Simulation summary

At the DFT (r2SCAN) level, NbO4Sb (space group P-1) shows a hole effective mass at 20 degrees from the direction perpendicular to the ab plane of 0.99 m₀, an effective hole mass along a direction tilted 25° from the normal to the b–c plane of 2.2 m₀ and a hole mass mh at 14° off the b-axis of 4.5 m₀.

When Ca2O4Si (II, orthorhombic) is measured, the density is 3.28 g/cm³ (298 K). When Ca2O4Si (P21/c) is measured, the bulk modulus is 103 GPa (powder). When Ca2O4Si (phase not stated) is measured, the Young's modulus is 140 GPa. At the DFT (r2SCAN) level, Ca2O4Si (space group P21/m) shows a rigidity modulus of 31.7 GPa, an elastic modulus (E) of 84.1 GPa, a lateral contraction ratio ν of 0.33, a mass density of 3.15 g/cc, a K of 74.5 GPa and an A^U of 3.6.

At the DFT (r2SCAN) level, Fe4NbTi5 (space group P4/mmm) shows a plasma energy ħω_p of 3.12 eV, a r.m.s. Fermi speed of 3.70 ×10⁵ m/s, a product of resistivity and mean free path of 20.5 ×10⁻¹⁶ Ω m², an ωp,min of 2.22 eV, a largest principal value of ωp of 3.48 eV and a product of resistivity and electron mean free path along the most favourable axis of 16.5 ×10⁻¹⁶ Ω m².

According to DFT (r2SCAN), ZrNb3Co8 (space group P3m1) has a normalized volume derivative of the magnetic moment, (V/M)(dM/dV) of 1.36 and a K of 191 GPa.

At the r²SCAN+U+rVV10 level, Cl4V (space group P-1) shows a conduction-band effective mass at 15° from the a axis of 6.6 m₀, a conduction-band effective mass 22° off the ac-plane normal of 8.4 m₀ and an electron effective mass along a direction 20° from [1−1−1] of 24 m₀.

At the DFT (r2SCAN) level, B4Ir2Rh3Y2 (space group Fmmm) shows an Y 4d PDOS per atom integrated over occupied states of 1.9, an Y 4d-band center vs. EF (occupied states) of -3.27 eV, a Rh 4d PDOS per atom integrated over occupied states of 8.2, a Rh 4d-band center vs. EF (occupied states) of -3.48 eV, an Ir 5d PDOS per atom integrated over occupied states of 7.8 and an Ir 5d-band center vs. EF (occupied states) of -4.52 eV.

Experiment gives C6H10N18O2 (P-1) a volume of 10.02 Å³/atom (173 K, diffraction). According to r²SCAN+rVV10, C6H10N18O2 (space group P-1) has an atomic volume of 9.7 A^3/atom.

At the r²SCAN+rVV10 level, Br4InK2Rb (space group P2/m) shows an E(VB) − E(VB−1) of 1.31 eV.

At the r²SCAN+U level, CoFeMg14O16 (space group P4/mmm) shows a ΔE_hull of 11 meV atom⁻¹ and a mass density of 3.93 g/cc.

According to r²SCAN+rVV10, Ba7Pd3Sr (space group Cm) has a partial DOS of Ba 5d states at EF per eV and Ba atom of 0.51, a partial DOS of Sr 4d states at EF per eV and Sr atom of 0.29 and a partial DOS of Pd 4d states at EF per eV and Pd atom of 0.030.

According to DFT (r2SCAN), CsCl-type AgZn has a partial DOS of Ag 4d states at EF per eV and Ag atom of 0.035 and a partial DOS of Zn 3d states at EF per eV and Zn atom of 0.004.

At the DFT (r2SCAN) level, Ni5Cu2Ga (space group I4/mmm) shows a N(EF) of 0.54 per eV per atom.

At the DFT (r2SCAN) level, AlCu5P (space group P4/mmm) shows a nearest-neighbour bond length d(Cu–P) of 2.33 Å, a nearest-neighbour bond length d(Cu–Al) of 2.57 Å and a first-neighbor distance r(Cu–Cu) of 2.57 Å.

According to r²SCAN+U+rVV10, Br6Rb2W (space group C2/m) has a computed direct band gap of 1.61 eV and a computed SOC-corrected band gap of 1.45 eV.

At the DFT (r2SCAN) level, V3B3C (space group Cmcm) shows a L* (CIELAB colour) of 80, a color coordinate a* of -2, a CIELAB b* of 6 and a chroma C* of 6.

At the r²SCAN+U level, NiO8P2V (space group P21/m) shows a ratio of bulk modulus to shear modulus of 1.26, a longitudinal wave speed cL of 6.33 km/s, a vt of 3.93 km/s, a Debye velocity of 4.33 km/s, a T_Debye of 578 K and a glass limit of κ_lat of 1.6 W/m-K.

At the DFT (r2SCAN) level, FeHfIr4Zn2 (space group P4/mmm) shows a Zn 3d PDOS per atom integrated over occupied states of 10 and a Zn 3d-band center vs. EF (occupied states) of -7.10 eV.

At the DFT (r2SCAN) level, CRu2SiY (space group Cmcm) shows a partial DOS of Y 4d states at EF per eV and Y atom of 0.41, a partial DOS of Ru 4d states at EF per eV and Ru atom of 0.68, a partial DOS of Si 3p states at EF per eV and Si atom of 0.17 and a partial DOS of C 2p states at EF per eV and C atom of 0.14.

According to DFT (r2SCAN), Ce2Co5Fe12 (space group R-3m) has a saturation magnetic polarisation Js of 1.70 T and a spin polarization of the density of states at the Fermi level of -69 %.

At the r²SCAN+U level, Tl2MnF6 (space group Fm-3m) shows an electric field gradient (EFG) Vzz at thallium nuclei of 0.00 ×10²¹ V/m², an electric field gradient (EFG) Vzz at manganese nuclei of 0.00 ×10²¹ V/m², an electric field gradient (EFG) Vzz at fluorine nuclei of 12.1 ×10²¹ V/m² and a F-site field-gradient asymmetry parameter of 0.00.

At the r²SCAN+rVV10 level, Cl4ILiNp (space group C2/m) shows a ΔE_hull of 120 meV atom⁻¹, an E_coh of 3.83 eV/atom, a mass density of 4.06 g/cc and a formation energy per atom including spin-orbit coupling of -1.931 eV/atom.

At the r²SCAN+rVV10 level, Y6AgTe3Se2 (space group C2/m) shows a L* (CIELAB colour) of 64, a color coordinate a* of 4, a CIELAB b* of 15 and a chroma C* of 16.

According to DFT (r2SCAN), Co2Sc3Zn (space group P4/mmm) has a bulk elastic modulus of 91 GPa.

At the DFT (r2SCAN) level, CaInPd (space group P-62m) shows a single-crystal elastic constant C11 of 95.6 GPa, a single-crystal elastic constant C12 of 55.9 GPa, a single-crystal elastic constant C13 of 60.7 GPa, a single-crystal elastic constant C33 of 76.1 GPa and a single-crystal elastic constant C44 of 36.5 GPa.